Calculated properties

According to r2SCAN+SOC, Sn7Ge3Si6 (Pm) (remark: doubtful: it includes the strain energy of another functional's geometry) has a ΔHf of 0.18 eV/atom.
At the MACE-MPA-0 (machine-learned potential) level, Ta3NbRu4 (I4/mmm) (remark: without LO-TO splitting) shows a highest-frequency Γ mode without LO–TO splitting of 206 1/cm.
According to PBE, BaZrO2I2 (P4mm) (remark: doubtful) has a hole effective mass (harmonic mean over directions) of 0.715 m_e.
At the PBEsol level, AuCu2Sn (Ama2) shows a N(E) within ~0.2 eV of EF of 0.261 states/eV per atom.
At the rSCAN level, HgZnTe2 (R-3m) (at the lattice parameters of CdZnTe2) shows a N(E) within ~0.2 eV of EF of 0.558 states/eV per atom and an average Fermi velocity of 6.023 10⁵ m/s.
According to PBEsol, TaNbO5 (Cm) has a ΔHf of -2.81 eV/atom.
According to SevenNet-0 (machine-learned potential), BiFe2SbO6 (Cm) (-1% biaxial strain parallel to (100)) has an E_strain of 1.054 meV per atom and an avg. in-plane stress (+ = tension) of -1.214 GPa.
According to r2SCAN, D024 HfPd3 (P6_3/mmc) has a ΔHf of -0.89 eV/atom. When HfPd3 (P63/mmc) is measured, the formation enthalpy is -354 kJ/mol.
At the revPBE level, beta-silicon nitride shows a volume of 10.8 Å³ per atom. Measurements on it find a volume of 10.40 Å³/atom (295 K, diffraction).
According to PBE, lithium aluminum telluride (R3m) has an electron effective mass of 0.14 m_e.
At the PBEsol level, Co3NiSiPb (P3m1) (-1.5% strain applied along the [0001] axis) shows an average transverse strain of 0.375 %.
At the PBEsol level, InAl5N6 (Cm) (+1.2% biaxial strain in the (100) plane) shows a volume of 11.4 Å³ per atom.
At the PBEsol level, NbC (F-43m) shows a bulk elastic modulus of 218 GPa. In the lab, NbC (Fm-3m) shows a bulk modulus of 320 GPa (298 K, isothermal).
According to LDA (VWN), CuNi3 (Pm-3m) (at 8 GPa) (remark: doubtful) has a N(E) within ~0.2 eV of EF of 1.290 states/eV per atom and a spin polarization near the Fermi level of -37.27 %.
According to PBE+D3(BJ), Ti2N2FBr (Pmm2) (remark: doubtful) has a hole effective mass (harmonic mean over directions) of 0.305 m_e.
According to PBEsol, PdRuCo8 (P2/m) (-3% biaxial strain parallel to (010)) has a net magnetic moment μ of 1.24 μB per atom.